At the PET-MAD-S 1.6 (machine-learned potential) level, ordered Ga0.5Sc0.5N (P4/mmm) shows a cell volume per atom of 10.5 Å³/atom.

At the DFT-PBEsol level, CuCdSSe (P3m1) (under 4 GPa pressure) shows a cell volume per atom of 20.5 Å³/atom.

At the r²SCAN+D3(BJ) level, AsI3 (arsenic triiodide) (R-3) shows a cell volume per atom of 38.6 Å³/atom. In experiments on it, the volume is 40.19 Å³/atom (diffraction).

At the PBEsol+D3 level, AlGaCu2Se4 (I-4) shows a cell volume per atom of 21.4 Å³/atom.

According to DFT-PBE, Al3GaZn6O12 (Cm) (-2% [001] uniaxial strain) has a cell volume per atom of 11.0 Å³/atom.

According to PET-OMAD-S (machine-learned potential), CdMgSSe (P3m1) has a cell volume per atom of 25.3 Å³/atom.

According to PET-OMAD-S (machine-learned potential), TaZrSi2 (Pmm2) (remark: doubtful: it relaxed to a cell whose proportions differ from the given one's by over 8%) has a cell volume per atom of 16.8 Å³/atom.

According to PET-OMat-S (machine-learned potential), NiPdPtFe (Pmmm) (under 16 GPa pressure) has a cell volume per atom of 12.5 Å³/atom.

At the MACE-MPA-0 (machine-learned potential) level, Ni3TeO6 (nickel orthotellurate) (R3) (biaxially strained by -1% in the (0001) plane) shows a cell volume per atom of 10.6 Å³/atom. In experiments on unstrained Ni3TeO6 (R3), the volume is 10.34 Å³/atom (diffraction).

At the DFT (LDA) level, NiO (nickel oxide) (R-3m) shows a cell volume per atom of 8.4 Å³/atom. In the lab, NiO (Fm-3m) shows a volume of 9.11 Å³/atom (diffraction).

According to MEAM (force field), Fe2Ni (Cmmm) has a cell volume per atom of 11.7 Å³/atom.

According to DFT-PBEsol, CuO (cupric oxide) (P42/mnm) has a cell volume per atom of 11.6 Å³/atom. When CuO (C2/c) is measured, the volume is 10.11 Å³/atom (diffraction).